Calculated properties

- cubic Pt-Zn-Sn compound Pt6ZnSn (No. 225): PBEsol volume 15.3 Å³/atom
- β-zirconium chloronitride: PBE+D3(BJ) volume 17.2 Å³/atom; vs experiment: volume = 17.29 Å³/atom (diffraction)
- hexagonal close-packed zirconium: WC volume 22.6 Å³/atom; vs experiment: volume = 23.28 Å³/atom (diffraction)
- fluorite-type stannic oxide: PET-OMAD-S (machine-learned potential) volume 11.0 Å³/atom; vs experiment: SnO2 (P42/mnm): volume = 11.91 Å³/atom (diffraction)
- B1 yttrium monoselenide: r2SCAN volume 23.9 Å³/atom; vs experiment: volume = 23.76 Å³/atom (diffraction)
- zinc-blende ZnS, pressure: 5 GPa: Stillinger-Weber (force field) volume 18.9 Å³/atom; vs experiment: ZnS (F-43m) at ambient pressure: volume = 19.09 Å³/atom (diffraction)
- tetragonal ordered InP0.5As0.5 (No. 115): revTPSS volume 27.3 Å³/atom
- SrZn2Sb2 (P-3m1): PET-OMAD-S (machine-learned potential) volume 26.3 Å³/atom; vs experiment: volume = 27.06 Å³/atom (diffraction)
- ω-titanium, pressure: 4 GPa: r2SCAN volume 16.5 Å³/atom; vs experiment: Ti (P63/mmc) at ambient pressure: volume = 17.66 Å³/atom (diffraction)
- bcc metallic lithium, pressure: 2 GPa: PET-MAD-S 1.6 (machine-learned potential) volume 18.8 Å³/atom; vs experiment: Li (Im-3m) at ambient pressure: volume = 21.61 Å³/atom (293 K, diffraction)
- tetragonal GaAl3Sb2As2 (No. 115): PBEsol volume 25.8 Å³/atom
- rhombohedral CdMgSSe (No. 160): PBEsol volume 25.4 Å³/atom
- zinc-blende boron monophosphide, pressure: 6 GPa: LDA volume 10.9 Å³/atom; vs experiment: BP (F-43m) at ambient pressure: volume = 11.68 Å³/atom (diffraction)
- tetragonal InGa2Sb3 (indium gallium antimonide) (No. 119): PBE volume 31.9 Å³/atom
- Pt2Al3 (P-3m1), +1.5% biaxial strain in the (0001) plane: vdW-DF-C09 volume 16.6 Å³/atom
- NiAs-type ScTe (P63/mmc): PBEsol volume 24.6 Å³/atom
- cubic lanthanum hexaboride (No. 221), ε_[001] = +3%, uniaxial: r2SCAN volume 10.5 Å³/atom; vs experiment: unstrained LaB6 (Pm-3m): volume = 10.26 Å³/atom (diffraction)
- rhombohedral ordered In0.5Ga0.5N (No. 166), ε_[0001] = +3%, uniaxial: GFN1-xTB (tight binding) volume 12.7 Å³/atom
- ZrScCo4Si4 (Cmmm): vdW-DF volume 14.2 Å³/atom
- cubic ordered Cs0.75K0.25F (No. 221): PET-OMAD-S (machine-learned potential) volume 24.8 Å³/atom
- tetragonal ordered GaSb0.5P1.5 (No. 119): PBEsol volume 23.0 Å³/atom
- fcc copper, pressure: 4 GPa: EAM (force field) volume 11.5 Å³/atom; vs experiment: Cu (Fm-3m) at ambient pressure: volume = 11.60 Å³/atom (diffraction)
- B1 lanthanum monotelluride: PBEsol volume 32.6 Å³/atom; vs experiment: volume = 33.32 Å³/atom (diffraction)
- NaCl-type scandium monosulphide, biaxial ε∥ = +3%, (111) plane: r2SCAN volume 18.2 Å³/atom; vs experiment: unstrained ScS (Fm-3m): volume = 17.23 Å³/atom (diffraction)